DFT results

Calculations on Pb3SeTe2 [P-3m1] with r²SCAN yield a formation enthalpy of -0.6 eV per atom.
Calculations on MgBeZn4Se6 [P3m1] with r²SCAN yield a volume per atom of 22 A^3/atom.
Calculations on Te2SeSO8 [Cm] (+2% equibiaxial strain in (010)) with r²SCAN yield an E(ε) − E(0) of 2.416 meV per atom and an average in-plane stress (σxx + σyy)/2 (tensile > 0) of 1.185 GPa.
With HSE, we obtain for WNi4 [I4/m] a computed Eg of 0.0 eV.
Calculations on ZnGa2Te2Se2 [C2] with rSCAN yield a computed Eg of 1.3 eV.
Calculations on ordered Zr0.5Ti0.5AuAl [C2/m] with r2SCAN+SOC yield a density of states N(E) averaged over approximately EF ± 0.4 eV of 0.720 states/eV per atom.
With LDA, we obtain for La6AsP3Se2 [C2] (+2.4% biaxial strain in the (100) plane) a density of states N(E) averaged over approximately EF ± 0.4 eV of 0.309 states/eV per atom, an E(ε) − E(0) of 11.86 meV per atom and an average in-plane stress (σxx + σyy)/2 (tensile > 0) of 2.878 GPa.
Measurements on Pt3Pb (Pm-3m) find a volume of 16.71 Å³/atom (diffraction). Calculations on L12 Pt3Pb with EAM (force field) yield a volume per atom of 19 A^3/atom.
With GGA-PBEsol, we obtain for Ti3ReNi2 [P4/mmm] (-3% uniaxial strain along [100]) a volume per atom of 14 A^3/atom.
Calculations on ordered NaBa0.5Sr0.5P [P-4m2] with HISS yield a bulk modulus B of 33 GPa.
With HSE, we obtain for CaRhN [P4_2/mmc] an elastic modulus C33 of 89.47 GPa, an elastic modulus C44 of 38.62 GPa, a Poisson's ratio (Voigt–Reuss–Hill average) of 0.283, a polycrystalline longitudinal sound velocity of 5.889 km s⁻¹, a transverse acoustic velocity vT in polycrystalline form of 3.239 km s⁻¹ and a Debye temperature derived from elastic moduli of 424.1 K.
With TASK, we obtain for Rb4AuI3 [Cmmm] a conduction-band effective mass of 0.98 mₑ.
Calculations on SnGeTiO6 [P312] (on the lattice of SnGeSiO6) with MACE-MPA-0+D3(BJ) (machine-learned potential) (remark: without LO-TO splitting) yield an ω_max(Γ) of 810 cm^-1.
With r²SCAN, we obtain for Cu2CoIrS4 [Pm] a mean interatomic distance between cobalt and its 6 nearest neighbouring atoms of 2.286 Å.
Calculations on Heusler FeCo2Ge [Fm-3m] (+0.8% uniaxial strain along [111]) with PBEsol+DMFT yield a computed Eg of 0.0 eV.
Calculations on KIrS2 [P-3m1] with r²SCAN yield a formation enthalpy of -0.9 eV per atom.
With r²SCAN, we obtain for ZrPt2Ga [P63/mmc] (remark: without LO-TO splitting) an ω_max(Γ) of 218 cm^-1.
With HSE, we obtain for RuPb2 [I4/mcm] a formation enthalpy of 0.2 eV per atom.
When SnTiO3 (R-3) is measured, the bulk modulus is 23 GPa (synchrotron powder diffraction in a diamond anvil cell to 19 GPa). With GGA-PBEsol, we obtain for tetragonal SnTiO3 [P4mm] a bulk modulus B of 76 GPa.
With HSE, we obtain for MgLaCoAl2 [P4/mmm] a computed Eg of 0.0 eV.
With HSE, we obtain for In2SeBrCl3 [Fmm2] a volume per atom of 34 A^3/atom.
Measurements on unstrained ZnO (P63mc) find a volume of 11.90 Å³/atom (298 K, diffraction). Calculations on rock-salt ZnO [Fm-3m] (+0.5% uniaxial strain along [001]) with r²SCAN yield a volume per atom of 10 A^3/atom.
Calculations on Ca2Pt3Zn [R-3m] with GGA-PBEsol yield a formation enthalpy of -0.9 eV per atom.
With GGA-PBEsol, we obtain for ordered Ge0.625Si0.375 [Cm] (-1% equibiaxial strain in (010)) (remark: without LO-TO splitting) an ω_max(Γ) of 411 cm^-1.